Simulation summary

formula  space group  case  lab value  functional  remark  calculated smallest direct gap [eV]
(010)-oriented Al3P2As surface  Imm2, No. 44  5.9 Å film  -  PBE  doubtful: the gap is so narrow that the bands may be crossed or inverted  0.558
indium gallium aluminum arsenide (InGaAlAs3)  P3m1, No. 156  (11-20) face, 4.1 Å film  -  PBE+D3(BJ)  -  1.892
In5As4Sb  I-4m2  (100) surface, 6.6 Å film  -  r2SCAN  -  0.948
zinc-blende CdTe  F-43m  (110) surface, 7.0 Å film  bulk CdTe (sphalerite, F-43m): band gap = 1.5 eV (at Γ)  PBE+D3(BJ)  -  1.476
In5P2As3  R3m  -  In5P2As3 (alloy, F-43m): band gap = 0.79 eV (film, 77 K, photoluminescence)  r2SCAN  -  0.185
TiSnS4  Imma  (110) surface, 5.0 Å film  -  PBEsol  -  0.702
(11-20)-oriented wurtzite Si0.5Ge0.5 surface  P6_3mc, No. 186  9.9 Å film, hydrogen-capped  -  HSE06@PBE  -  2.462
BAs  P6_3/mmc, No. 194  atomically thin sheet, 2 layers  bulk BAs (zinc blende, F-43m): smallest direct gap = 4.12 eV (300 K, spectroscopic ellipsometry)  rev-vdW-DF2  -  0.351
ordered MoS1.5Se0.5  Pm, No. 6  -  -  r²SCAN+D3(BJ)  -  1.655
SnGeS2Se2  Pm, No. 6  -  -  PBE0@PBE  -  1.650
ordered W0.5Mo0.5S2  Cm, No. 8  -  W0.5Mo0.5S2 (alloy, P63/mmc): smallest direct gap = 1.85 eV (photoluminescence)  PBE+D3(BJ)  -  1.584
(11-20)-oriented In3Ga2As3Sb2 surface  R3m, No. 160  8.6 Å film  -  PBEsol  -  0.807
In3Al2P2As3  Cm  -  -  HSE06@PBE  -  1.535
platinum sulfide (PtS2)  P-3m1, No. 164  -  -  r²SCAN+rVV10  doubtful: it relaxed to a cell whose proportions differ from the given one's by over 8%  1.195
HfSn2SSe5  Cm  -  -  r²SCAN+D3(BJ)  -  0.992
ordered GaTe0.5Se0.5  P3m1, No. 156  atomically thin sheet, 3 layers  GaTe0.5Se0.5 (alloy, monoclinic, C2/m): band gap = 1.8 eV (nanostructure, photoluminescence)  HSEsol  -  1.277